Calculated properties

With r2SCAN, we obtain for K3Ag3Bi2 (space group P-6m2) a crystallographic density D_x of 5.628 g/cm3, a nearest-neighbor distance averaged over all atoms of 3.080 Å, a length of lattice vector a of 5.446 Å, a c of 9.867 Å and a mean distance between the Ag site and its first-shell neighbors of 3.439 Å.
With PBE, we obtain for Al2InNAs2 (space group Imm2, orthorhombic) a crystallographic density D_x of 4.550 g/cm3, a nearest-neighbor distance averaged over all atoms of 2.278 Å, a length of lattice vector a of 3.775 Å, a lattice constant b of 3.966 Å, a c of 16.22 Å and a mean bond length between the N site and its 4 nearest neighbours of 2.170 Å.
With PBEsol, we obtain for aluminium antimonide (space group F-43m, cubic) ([110] axis strained uniaxially by -0.8%) a crystallographic density D_x of 4.249 g/cm3, a nearest-neighbor distance averaged over all atoms of 2.660 Å, a minimum first-shell coordination distance d_min of Al of 2.660 Å, a largest Al–ligand distance in the first coordination shell of 2.665 Å and an average Poisson strain of 0.207 %. Measurements on unstrained AlSb (F-43m) find a density of 4.26 g/cm³ (300 K).
Calculations on Ga2InP3 (space group Imm2, orthorhombic) with LDA yield a crystallographic density D_x of 4.526 g/cm3, a nearest-neighbor distance averaged over all atoms of 2.363 Å, a length of lattice vector a of 3.909 Å, a lattice constant b of 11.74 Å, a c of 5.551 Å and a mean bond length between the P site and its 4 nearest neighbours of 2.401 Å.
Calculations on GeNbCSn (space group R3m, rhombohedral) with rev-vdW-DF2 yield a crystallographic density D_x of 6.302 g/cm3, a nearest-neighbor distance averaged over all atoms of 2.276 Å, a length of lattice vector a of 3.251 Å, a c of 25.59 Å and a mean bond length between the Nb site and its 3 nearest neighbours of 2.055 Å.
With PBEsol, we obtain for CdMgO2 (space group R-3m) a crystallographic density D_x of 6.283 g/cm3, a nearest-neighbor distance averaged over all atoms of 2.190 Å, a length of lattice vector a of 3.140 Å, a c of 15.67 Å and a mean bond length between the Cd site and its 4 nearest neighbours of 2.333 Å.
With PBEsol, we obtain for ordered PdTe0.5Se0.5 (space group P-6m2, hexagonal) a crystallographic density D_x of 7.468 g/cm3, a nearest-neighbor distance averaged over all atoms of 2.514 Å, a length of lattice vector a of 4.265 Å, a c of 17.76 Å and a mean distance between the Pd site and its first-shell neighbors of 2.521 Å.
Calculations on Zn5HgS6 (space group P3m1, trigonal) with PBE yield a crystallographic density D_x of 4.701 g/cm3, a nearest-neighbor distance averaged over all atoms of 2.370 Å, a length of lattice vector a of 3.899 Å, a c of 19.32 Å and a mean bond length between the Hg site and its 4 nearest neighbours of 2.542 Å.
Calculations on SnInPt (space group F-43m, cubic) ([001] axis strained uniaxially by +2.4%) with PBEsol yield a crystallographic density D_x of 10.77 g/cm3, a nearest-neighbor distance averaged over all atoms of 2.780 Å, a minimum first-shell coordination distance d_min of In of 2.780 Å, a largest In–ligand distance in the first coordination shell of 2.780 Å and an average Poisson strain of -0.833 %.
Calculations on B2 W0.5Mo0.5 with PBE yield a crystallographic density D_x of 14.59 g/cm3, a nearest-neighbor distance averaged over all atoms of 2.745 Å, a length of lattice vector a of 3.169 Å and a minimum nearest-neighbour distance for W of 2.745 Å.
With PBEsol, we obtain for Sn4Ag3Pt (space group P2/m, monoclinic) a crystallographic density D_x of 9.491 g/cm3, a nearest-neighbor distance averaged over all atoms of 2.753 Å, a length of lattice vector a of 5.557 Å, a lattice constant b of 4.253 Å, a c of 7.356 Å and a cell angle beta (conventional cell) of 90.07 degrees.
Calculations on Os2Ge3 (space group P-4c2, tetragonal) with r2SCAN yield a crystallographic density D_x of 12.80 g/cm3, a nearest-neighbor distance averaged over all atoms of 2.429 Å, a length of lattice vector a of 5.778 Å, a c of 9.300 Å and a mean distance between the Os site and its first-shell neighbors of 2.538 Å. Experimentally, it has a = 5.713, c = 9.205 Å (diffraction). Experimentally, Os2Ge3 (orthorhombic Ru2Ge3 type, Pbcn) has a density of 12.82 g/cm³ (X-ray density).
With PBEsol, we obtain for rock-salt YS (space group Fm-3m) a crystallographic density D_x of 4.953 g/cm3, a nearest-neighbor distance averaged over all atoms of 2.727 Å, a length of lattice vector a of 5.454 Å and a mean bond length between the S site and its 6 nearest neighbours of 2.727 Å. In experiments on it, the density is 4.92 g/cm³ (cubic) and a = 5.5 Å (NaCl structure).
Calculations on ordered In0.75Al0.25Bi (space group P3m1, trigonal) with PBEsol yield a crystallographic density D_x of 6.891 g/cm3, a nearest-neighbor distance averaged over all atoms of 2.848 Å, a length of lattice vector a of 4.684 Å, a c of 15.31 Å and a mean bond length between the Bi site and its 4 nearest neighbours of 2.870 Å.
With PBE, we obtain for Sc2InGaN4 (space group P3m1) a crystallographic density D_x of 4.809 g/cm3, a nearest-neighbor distance averaged over all atoms of 2.067 Å, a length of lattice vector a of 3.487 Å, a c of 10.84 Å and a mean bond length between the Ga site and its 4 nearest neighbours of 2.049 Å.
Calculations on Zr2TiN3 (space group P-3m1, trigonal) with PBE yield a crystallographic density D_x of 6.674 g/cm3, a nearest-neighbor distance averaged over all atoms of 2.228 Å, a length of lattice vector a of 3.178 Å, a c of 7.745 Å and a mean bond length between the Ti site and its 6 nearest neighbours of 2.183 Å.
With PBE, we obtain for Cr3Mn3O8 (space group R-3m, rhombohedral) (remark: not the ground state) a crystallographic density D_x of 4.809 g/cm3, a nearest-neighbor distance averaged over all atoms of 2.021 Å, a length of lattice vector a of 6.020 Å, a c of 14.81 Å and a mean bond length between the Cr site and its 6 nearest neighbours of 2.018 Å.
Calculations on C15 V2Zr (space group Fd-3m, cubic) (biaxial ε_∥ = -1.2%, (001) plane) with r2SCAN yield a crystallographic density D_x of 6.502 g/cm3, a nearest-neighbor distance averaged over all atoms of 2.712 Å, a minimum first-shell coordination distance d_min of Zr of 3.014 Å, a largest Zr–ligand distance in the first coordination shell of 3.177 Å and an out-of-plane strain ε_⊥ for the (001) orientation of 2.574 %. Measurements on unstrained V2Zr (Fd-3m) find a density of 6.4 g/cm³.
Calculations on NbRh3 (space group Pm-3m) with PBEsol yield a crystallographic density D_x of 11.74 g/cm3, a nearest-neighbor distance averaged over all atoms of 2.718 Å, a length of lattice vector a of 3.844 Å and a mean bond length between the Nb site and its 12 nearest neighbours of 2.718 Å. As measured, it has a = 3.857 Å (diffraction).
Calculations on WRe3S3Se5 (space group Pm) with PBE+D3(BJ) yield a crystallographic density D_x of 9.095 g/cm3, a nearest-neighbor distance averaged over all atoms of 2.452 Å, a length of lattice vector a of 5.696 Å, a lattice constant b of 3.154 Å, a c of 12.54 Å and a cell angle beta (conventional cell) of 90.15 degrees.
With PBEsol, we obtain for NiMn2S4 (space group Fd-3m) a crystallographic density D_x of 4.730 g/cm3, a nearest-neighbor distance averaged over all atoms of 2.178 Å, a length of lattice vector a of 9.411 Å and a mean bond length between the Mn site and its 6 nearest neighbours of 2.301 Å.
Calculations on Si (space group Pm-3m) with PBEsol yield a crystallographic density D_x of 2.932 g/cm3, a nearest-neighbor distance averaged over all atoms of 2.515 Å, a length of lattice vector a of 2.515 Å and a mean bond length between the Si site and its 6 nearest neighbours of 2.515 Å. When Si (phase not stated) is measured, the density is 2.33 g/cm³ (p+ diffused layer).
With LDA, we obtain for CaZn3O4 (space group C2/m) a crystallographic density D_x of 6.120 g/cm3, a nearest-neighbor distance averaged over all atoms of 2.091 Å, a length of lattice vector a of 10.07 Å, a lattice constant b of 3.080 Å, a c of 5.326 Å and a cell angle beta (conventional cell) of 99.68 degrees.
With PBEsol, we obtain for CuAl7 (space group P-6m2) a crystallographic density D_x of 3.365 g/cm3, a nearest-neighbor distance averaged over all atoms of 2.727 Å, a length of lattice vector a of 2.812 Å, a c of 18.20 Å and a mean bond length between the Cu site and its 6 nearest neighbours of 2.586 Å.